Computed values

When monoclinic Ba4NaCuO6 [C2/m] is calculated with HSE06 hybrid DFT (remark: doubtful: the cell and its end members may not have kept one structure), the Ba2NaO3–Ba2CuO3 mixing energy (Immm endmembers as reference) is -189.3 meV atom⁻¹.
When L12 Al3Y [Pm-3m] is calculated with SCAN, the atomic volume is 19.1 Å3/atom.
We ran HSE06 hybrid DFT on rhombohedral Tl2CdPbBr6 [R3] and found that its calculated Eg is 3.18 eV.
When NbOClBr2 [C2] (-0.8% uniaxial strain along [100]) is calculated with HSE06+D3(BJ), the atomic volume is 24.3 Å3/atom.
We ran DFT (PBEsol) on cubic MgTi2O4 [Fd-3m] (+3% biaxial strain in the (110) plane, other dimensions held) and found that its density of states N(E) averaged over approximately EF ± 0.4 eV is 0.639 states/eV per atom, its E_strain is 23.26 meV atom⁻¹ and its average of the two in-plane principal stresses (tension taken as positive) is 10.90 GPa.
When tetragonal MgWRh2 [P4/mmm] is calculated with TM, the calculated Eg is 0.00 eV.
We ran DFT (PBEsol) on tetragonal KMg4As3 [P4/mmm] and found that its C13 is 8.42 GPa, its C33 is 40.99 GPa and its C44 is 0.40 GPa.
We ran HSE06 hybrid DFT on B2NP [P-4m2] (+2% biaxial strain in the (001) plane, other dimensions held) and found that its calculated Eg is 1.51 eV.
We ran HSE06 hybrid DFT on tetragonal YCoSi [P4/nmm] (remark: doubtful: it relaxed to a cell whose proportions differ from the given one's by over 8%) and found that its softest optical mode frequency at q = 0 (negative if unstable) is 137.7 cm^-1.
When orthorhombic perovskite YInO3 (+1.5% biaxial strain in the (001) plane) is calculated with HSE06 hybrid DFT, the maximum first-shell bond length around indium is 2.246 Å and the strain perpendicular to the (001) plane is -1.344 %.
When TiCr2 (P63/mmc) is measured, the volume is 14.05 Å³/atom (diffraction). We ran optB86b-vdW on cubic Laves phase TiCr2 and found that its atomic volume is 13.1 Å3/atom.
When monoclinic PbSnZn2Te4 [C2/m] is calculated with DFT (PBEsol), the bulk modulus is 53 GPa.
We ran MS0 on rhombohedral MgCdSeTe [R3m] (at 1 GPa) and found that its atomic volume is 30.0 Å3/atom.
We ran HSE06 hybrid DFT on Z phase (NbCrN) (-1% uniaxial strain along [001]) and found that its calculated Eg is 0.00 eV.
As measured, unstrained As2Te3 (C2/m) has a volume of 28.25 Å³/atom (diffraction). We ran BEEF-vdW on beta-As2Te3 (+0.8% biaxial strain in the (0001) plane) and found that its atomic volume is 30.1 Å3/atom.
When Hg3SbAs2P3 [P31m] is calculated with vdW-DF2, the HgAsP–HgSbP mixing energy (P3m1 endmembers as reference) is 1.493 meV atom⁻¹.
We ran PET-MAD-S 1.6 (machine-learned potential) on tetragonal NaAuAl2Se4 [I-4] and found that its atomic volume is 25.2 Å3/atom.
When triclinic AsF4 [P1] is calculated with HSE06+D3(BJ), the calculated Eg is 6.57 eV.
When ZrNbS3Te [P3m1] is calculated with HSE06 hybrid DFT (remark: doubtful: it includes the strain energy of another functional's geometry), the E_form is -1.16 eV/atom.
We ran DD-r2SCANH on β-Al2TiO5 [Cmcm] and found that its calculated lowest direct band-gap energy E_dir is 6.181 eV.
We ran HSE06 hybrid DFT on tetragonal Hf2RhCu [P4/mmm] and found that its calculated Eg is 0.00 eV.
We ran r2SCAN meta-GGA on CuAu-ordered GaAlAs2 [P-4m2] (-0.75% biaxial strain in the (100) plane) and found that its lattice parameter c is 5.622 Å, its D_calc is 4.535 g/cm³, its average nearest-neighbor distance is 2.443 Å, its minimum first-shell distance around As is 2.440 Å, its maximum first-shell bond length around arsenic is 2.455 Å and its strain perpendicular to the (100) plane is 0.439 %.
We ran DFT-LDA on rhombohedral In6WO12 [R-3] (remark: doubtful: it includes the strain energy of another functional's geometry) and found that its E_form is -2.14 eV/atom.
When CaCuN [P42/mmc] is calculated with DFT (PBEsol) (remark: without LO-TO splitting), the ω_max(Γ) is 746 cm^-1.